DFT results

DFT (PBEsol) gives HfZrN$_{2}$ [P$\bar{6}$m2] (uniaxial strain ε = +0.8% along [1$\bar{1}$00]) a lattice parameter a of 3.159 Å, a lattice constant c of 5.405 Å, a crystal density of 10.64 g/cm³, a mean distance to the closest neighbouring atom of 2.255 Å, a minimum distance from N to its nearest neighbors of 2.249 Å and a longest N bond length in the first coordination shell of 2.288 Å. DFT (PBEsol) predicts that In$_{2}$NP [P3m1] has a lattice parameter a of 3.818 Å, a lattice constant c of 6.378 Å, a crystal density of 5.663 g/cm³, a mean distance to the closest neighbouring atom of 2.266 Å, a minimum distance from P to its nearest neighbors of 2.458 Å and a longest P bond length in the first coordination shell of 2.550 Å. PBE+D3(BJ) predicts that CaCdBr$_{4}$ [C2/m] (cell parameters taken from CaCdCl$_{4}$) has a mean distance to the closest neighbouring atom of 2.753 Å and a ⟨d⟩ from the Br site to its 3 NNs of 2.776 Å. PBE+D3(BJ) gives HgPbSeTe [R3m] a volume per atom of 38.0 Å^3/atom. DFT (PBE) gives V$_{2}$Co$_{6}$P$_{3}$ [Pmmn] a highest spin moment of any atom of 0.010 μB. PET-MAD-S 1.6 (machine-learned potential) predicts that Ta$_{2}$PbSiGe$_{4}$ [P$\bar{4}$2m] (-2% isotropic strain within the (001) plane) has a volume per atom of 25.6 Å^3/atom. DFT (PBEsol) predicts that Sn2S3Se [Ima2] (+2% biaxial strain in the (001) plane, other dimensions held) has a mean distance to the closest neighbouring atom of 2.606 Å, a minimum distance from Sn to its nearest neighbors of 2.577 Å and a longest Sn bond length in the first coordination shell of 2.714 Å. revTPSS predicts that IrAl$_{2}$ [P4/mmm] (uniaxial strain ε = +0.5% along [110]) has a density of electronic states g(E) within roughly 0.2 eV on either side of the Fermi level of 0.331 states/eV per atom and a mean Fermi speed of 8.292 10⁵ m/s. rVV10 gives AlBN$_{2}$ [Amm2] (P = 0.5 GPa) a longest N bond length in the first coordination shell of 1.713 Å and a relative change in volume ΔV/V$_{0}$ of -1.538 %. PET-OMAD-S (machine-learned potential) predicts that Sn$_{4}$S$_{5}$Se$_{3}$ [Cm] (Cm ordering, 46% unlike pairs) (remark: doubtful: it includes the strain energy of another functional's geometry) has an energy measured from that of the Cm ordering with an unlike-pair fraction of 33% of -3.763 meV per atom. PBE+D3(BJ) gives NbReSSe3 [P3m1] a volume per atom of 19.6 Å^3/atom. SevenNet-0 (machine-learned potential) predicts that PtNiSi [F$\bar{4}$3m] (+3% isotropic strain within the (110) plane) has a total energy per atom referenced to zero strain of 8.841 meV per atom and a mean in-plane stress (negative in compression) of 2.862 GPa. DFT (r2SCAN) gives LaYAl$_{2}$O$_{6}$ [I$\bar{4}$2m] (uniaxial strain ε = -3% along [001]) a volume per atom of 10.4 Å^3/atom. DFT (LDA) gives GaP [R$\bar{3}$m] (-1.6% isotropic strain within the (10$\bar{1}$0) plane) a volume per atom of 19.6 Å^3/atom. In the lab, unstrained GaP (F-43m) shows a volume of 20.24 Å³/atom (diffraction). DFT (LDA) gives TaNbO$_{5}$ [Pm] (remark: doubtful) a CBM effective mass of 0.69 m_e. DFT (PBE) gives PdCo [P3m1] a density of electronic states g(E) within roughly 0.2 eV on either side of the Fermi level of 0.967 states/eV per atom, a mean Fermi speed of 3.373 10⁵ m/s, a spin polarisation of the electronic states near the Fermi level of -61.26 %, a highest spin moment of any atom of 1.870 μB, a Drude plasma energy ħω_p averaged over directions of 5.828 eV and a basal-plane Drude plasma energy ħω_p of 6.316 eV. Experimentally, PdCo (phase not stated) has an ordered moment of 2 μB (for Co, neutron diffraction). optB88-vdW gives an ultrathin sheet of MoReS$_{4}$ (+2% in-plane biaxial strain) a work function of 4.62 eV. GFN1-xTB (tight binding) gives SnSi$_{5}$C$_{6}$ [P3m1] (uniaxial strain ε = +2% along [0001]) a total energy per atom referenced to zero strain of 5.719 meV per atom and a stress along the uniaxial loading direction (positive for tension) of 7.785 GPa. DFT (PBE) gives gamma-Fe (remark: not the ground state) a c$_{12}$ of 148.6 GPa, a c$_{44}$ of 184.8 GPa, a highest spin moment of any atom of 1.000 μB, a Poisson's ratio from the Hill-averaged bulk and shear moduli of 0.227, a longitudinal sound velocity v$_{l}$ (polycrystalline) of 6.740 km s⁻¹ and a v$_{t}$ (polycrystal) of 4.006 km s⁻¹. Experimentally, it has a C12 of 122 GPa (γ (fcc), single crystal, 1428 K, adiabatic, approximate), a C44 of 77 GPa (fcc, 1428 K) and an ordered moment of 0.7 μB (γ, for Fe, neutron diffraction). Experimentally, Fe (Im-3m) has a Poisson's ratio of 0.29 (polycrystal, 295 K), a longitudinal speed of sound of 5.96 km/s (bulk (plate) velocity) and a transverse speed of sound of 3230 m/s, or 3.23 km/s (from measured elastic properties). DFT (PBE) predicts that Li$_{2}$TaNbO$_{6}$ [R3] (+3% isotropic strain within the (0001) plane) has a total energy per atom referenced to zero strain of 11.49 meV per atom and a mean in-plane stress (negative in compression) of 5.637 GPa. DFT (LDA) predicts that CeRhHg$_{2}$In$_{3}$ [P$\bar{4}$m2] has a density of electronic states g(E) within roughly 0.2 eV on either side of the Fermi level of 1.182 states/eV per atom, a spin polarisation of the electronic states near the Fermi level of 51.02 % and a highest spin moment of any atom of 0.560 μB. GW (G0W0 from PBE) predicts that cubic BaZrO3 [Pm-3m] (at 1.5 GPa) has a calculated min. direct gap of 4.787 eV. In experiments on BaZrO3 (cubic perovskite, Pm-3m) at ambient pressure, the smallest direct gap is 5.3 eV (Gamma-Gamma). PBE+D3(BJ) predicts that CuAu-I ordered InGaAs2 [P-4m2] (+0.75% biaxial strain in the (001) plane) has a volume per atom of 26.1 Å^3/atom. DFT (r2SCAN) predicts that CdZn$_{3}$S$_{2}$Se$_{2}$ [P3m1] (cell parameters taken from MgZn$_{3}$S$_{2}$Se$_{2}$) (remark: without LO-TO splitting) has a highest Γ-point phonon frequency of 334 cm^-1. DFT (r2SCAN) gives marcasite-type RuAs$_{2}$ [Pnnm] (remark: without LO-TO splitting) a highest Γ-point phonon frequency of 303 cm^-1. MACE-MPA-0 (machine-learned potential) predicts that NbWCr$_{2}$N$_{2}$ [P4/nmm] (-1.5% isotropic strain within the (100) plane) has a volume per atom of 10.8 Å^3/atom. DFT (r2SCAN) gives ScAg$_{2}$ [P6/mmm] (P = 3 GPa) a lattice parameter a of 4.642 Å, a lattice constant c of 2.972 Å, a crystal density of 7.807 g/cm³, a mean distance to the closest neighbouring atom of 2.777 Å and a ⟨d⟩ from the Ag site to its 11 NNs of 2.943 Å. DFT (LDA) gives Ga$_{3}$AsSb$_{2}$ [Imm2] a softest optical mode frequency at q = 0 (negative if unstable) of 56.52 cm^-1. DFT (PBE) gives TiCoIrAl [Pmmm] (-2% isotropic strain within the (010) plane) a volume per atom of 13.3 Å^3/atom. TPSS predicts that Pb$_{3}$Zr$_{2}$TiO$_{9}$ [Pm] has a volume per atom of 14.0 Å^3/atom. GFN1-xTB (tight binding) predicts that Ga$_{5}$AlAs$_{5}$Bi [P3m1] has a softest optical mode frequency at q = 0 (negative if unstable) of 15.80 cm^-1. DFT (PBEsol) gives La$_{2}$CuTiO$_{6}$ [P4/mmm] (P = 6 GPa) a density of electronic states g(E) within roughly 0.2 eV on either side of the Fermi level of 0.176 states/eV per atom.